First-principles data

| compound | space group | system | measured | theory | V/N [A^3/atom] |
|---|---|---|---|---|---|
| MgHg₂S₂Se | #156 | 2 GPa | - | r2SCAN+D4 | 25.0 |
| KNaSbNbO₆ | #47 | - | - | GGA-PBE | 12.7 |
| cubic SrSnO₃ | #221 | - | SrSnO3 (Pnma): volume = 13.07 Å³/atom (diffraction) | GGA-PBEsol | 13.3 |
| NbVN₂ | #51 | - | - | GGA-PBE | 9.8 |
| TaNbN₂ | #150 | -1.5% [1-100] uniaxial strain | - | SevenNet-l3i5 (machine-learned potential) | 11.7 |
| Zr2SnPtS8 | C2/m | - | - | GGA-PBE | 23.3 |
| zinc blende AlAs | - | -1.5% equibiaxial strain in (110) | unstrained AlAs (F-43m): volume = 22.67 Å³/atom (diffraction) | GGA-PBEsol | 22.5 |
| Mo5B2Si | I4/mcm | at 20 GPa | Mo5B2Si (I4/mcm) at ambient pressure: volume = 12.46 Å³/atom (diffraction) | PET-OMat-S (machine-learned potential) | 11.9 |
| Fe₆GaSn | #187 | 2.5 GPa | - | GGA-PBE | 12.9 |
| AlCu | #166 | - | AlCu (C2/m): volume = 14.03 Å³/atom (diffraction) | GGA-PBE | 13.8 |
| La₂ScInO₆ | #225 | - | - | SevenNet-l3i5 (machine-learned potential) | 14.0 |
| Sn₃C₂Ge | #156 | - | - | GGA-PBEsol | 19.5 |
| Sr₂TiHfO₆ | #225 | - | - | MACE-MPA-0 (machine-learned potential) | 13.2 |
| Ag2Cu7Sn2Bi | P3m1 | - | - | WC | 15.6 |
| NbTeF₂ | #123 | - | - | GGA-PBE | 23.1 |
| Pd₂TeSeS₂ | #7 | +2.4% [001] uniaxial strain | - | r²SCAN | 23.6 |
| LaYAl₂O₆ | #155 | +0.8% equibiaxial strain in (0001) | - | GGA-PBEsol | 10.6 |
| Al₄PAs₃ | #25 | - | - | r²SCAN | 22.2 |
| Na₃TaSe₄ | #217 | - | - | GGA-PBE | 26.6 |
| InBN₂ | #187 | - | - | DFT-LDA | 14.5 |
| RbKCl2 | P4/mmm | -1.6% uniaxial strain along [001] | - | GGA-PBE | 29.7 |
| L12 MnNi₃ | - | +0.5% equibiaxial strain in (111) | unstrained MnNi3 (Pm-3m): volume = 11.60 Å³/atom (diffraction) | PET-OMat-S (machine-learned potential) | 11.3 |
| Li₄Cl₃Br | #166 | 2 GPa | - | PET-OMat-S (machine-learned potential) | 16.9 |
| Ni₂PtPd | #47 | - | - | GGA-PBEsol | 12.8 |
| Hg₃SSeTe | #44 | - | - | GGA-PBE | 31.4 |
| CsCl-type TlI | #221 | - | volume = 36.99 Å³/atom (diffraction) | DFT-LDA | 33.7 |
| CdHgZn6S8 | P3m1 | - | - | PET-OMAD-S (machine-learned potential) | 20.6 |
| alpha-CaF₂ | - | +1% equibiaxial strain in (001) | unstrained CaF2 (Fm-3m): volume = 13.59 Å³/atom (diffraction) | GGA-PBEsol | 13.5 |
| YTaO4 | P-4m2 | - | YTaO4 (P2/c): volume = 12.25 Å³/atom (diffraction) | GGA-PBEsol | 11.2 |
| Sr2HfSnO6 | P4/mmm | at 3 GPa | - | DFT-LDA | 13.0 |
| WMoS4 | P-3m1 | +0.5% biaxial strain in the (0001) plane | - | SevenNet-0+D3(BJ) (machine-learned potential) | 17.3 |
| rock-salt RbCl | Fm-3m | - | volume = 35.60 Å³/atom (diffraction) | PET-MAD-S 1.6 (machine-learned potential) | 36.2 |